PBE predicts that rhombohedral BAlSb2 (space group R3m) ((0001) biaxial strain, ε = +0.5%) has a volume of 24.3 Å³ per atom.

SevenNet-0 (machine-learned potential) gives monoclinic ordered Sn0.25Ge0.75Se0.25Te0.75 (space group Cm) ((001) biaxial strain, ε = +2%) a volume of 28.5 Å³ per atom.

PBEsol gives monoclinic WHf2SiO8 (space group P2) a volume of 10.6 Å³ per atom.

PBE+D3(BJ) gives rhombohedral SbGaSeTe2 (space group R3m) a volume of 27.0 Å³ per atom.

PBEsol gives delta2-molybdenum mononitride a volume of 9.8 Å³ per atom. Measurements on MoN (P63mc) find a volume of 10.01 Å³/atom (diffraction).

SevenNet-l3i5+D3(BJ) (machine-learned potential) gives hexagonal Na2Sr2CS (space group P-6) ([0001] axis strained uniaxially by -1.5%) a volume of 20.9 Å³ per atom.

GFN1-xTB (tight binding) gives tetragonal B3AlP4 (space group P-4m2) a volume of 14.1 Å³ per atom.

PBEsol gives tetragonal hafnium zirconium tin sulfide HfZr2SnS8 (space group I-4) (at p = 2 GPa) a volume of 19.9 Å³ per atom.

PBEsol gives trigonal Cd4ZnHgSe2Te4 (space group P3m1) a volume of 31.0 Å³ per atom.

PET-MAD-S 1.6 (machine-learned potential) gives trigonal ordered Ba0.5Sr0.5Mg2As2 (space group P-3m1) a volume of 26.1 Å³ per atom.

r2SCAN gives cubic GeTiO4 (space group F-43m) a volume of 22.8 Å³ per atom.

PBEsol gives trigonal TiSiC2 (space group P3m1) ((0001) biaxial strain, ε = -0.75%) a volume of 11.4 Å³ per atom.

EAM (force field) predicts that orthorhombic intermetallic NiPt3Pd2Au2 (space group Fmm2) has a volume of 14.9 Å³ per atom.

MACE-MPA-0 (machine-learned potential) predicts that rhombohedral ordered InGa0.5Al0.5O3 (space group R3) ((11-20) biaxial strain, ε = +0.5%) has a volume of 11.2 Å³ per atom.

PBE predicts that orthorhombic ordered Mg0.5Zn0.5SnO2 (space group Pmmm) has a volume of 14.0 Å³ per atom.

rigid-ion Morse (force field) predicts that Mg2ZnO3 (space group C2/m) (-1% biaxial strain in the (001) plane) has a volume of 9.2 Å³ per atom.

MACE-MPA-0 (machine-learned potential) gives β-tridymite silica (space group P63/mmc) (at p = 4 GPa) a volume of 16.8 Å³ per atom. As measured, SiO2 (P63/mmc) at ambient pressure has a volume of 15.23 Å³/atom (diffraction).

MACE-MPA-0 (machine-learned potential) predicts that tetragonal ordered PbHf0.5Ti0.5O3 (space group P4mm) ((001) biaxial strain, ε = +1.5%) has a volume of 14.1 Å³ per atom.

PBEsol predicts that cubic CdTaSbO6 (space group F-43m) has a volume of 13.3 Å³ per atom.

WC gives LaCu2 (space group P6/mmm) (at 2 GPa) a volume of 19.5 Å³ per atom. In experiments on LaCu2 (P6/mmm) at ambient pressure, the volume is 20.76 Å³/atom (diffraction).

PBEsol gives rhombohedral Al4NPAs2 (space group R3m) (at p = 9 GPa) a volume of 17.3 Å³ per atom.

PET-MAD-S 1.6 (machine-learned potential) predicts that TaNbO5 (space group P21/m) has a volume of 13.9 Å³ per atom.

PBEsol gives trigonal intermetallic W2Mo (space group P-3m1) a volume of 15.6 Å³ per atom.

rigid-ion Morse (force field) gives cubic ordered Ba0.5Sr0.5ZrO3 (space group Fm-3m) (at p = 4 GPa) a volume of 14.3 Å³ per atom.

PBE predicts that Hf2VC3 (space group P2/m) has a volume of 11.4 Å³ per atom.

SevenNet-0+D3(BJ) (machine-learned potential) predicts that trigonal WSTe (space group P-3m1) has a volume of 20.3 Å³ per atom.

PET-MAD-S 1.6 (machine-learned potential) gives trigonal intermetallic Ta2NbCo9 (space group P-3m1) ((10-10) biaxial strain, ε = +2%) a volume of 12.0 Å³ per atom.

PBE+D3(BJ) predicts that SiS2-type beryllium bromide ([001] axis strained uniaxially by -3.6%) has a volume of 25.8 Å³ per atom. In experiments on unstrained BeBr2 (Ibam), the volume is 26.77 Å³/atom (diffraction).

PET-OMat-S (machine-learned potential) gives monoclinic PdNiGeSi (space group Pm) ((001) biaxial strain, ε = +3%) a volume of 14.7 Å³ per atom.

PBEsol predicts that orthorhombic ordered Ge0.5Si0.5O2 (space group Cmmm) ([100] axis strained uniaxially by +1.6%) has a volume of 8.7 Å³ per atom.

PBEsol gives orthorhombic niobium tungsten molybdenum silicide NbW2MoSi8 (space group Cmmm) ((100) biaxial strain, ε = +1.5%) a volume of 13.9 Å³ per atom.

PBEsol gives TiSe (space group Pnma) (+1.6% uniaxial strain along [100]) a volume of 16.9 Å³ per atom. When unstrained TiSe (Pnma) is measured, the volume is 17.56 Å³/atom (diffraction).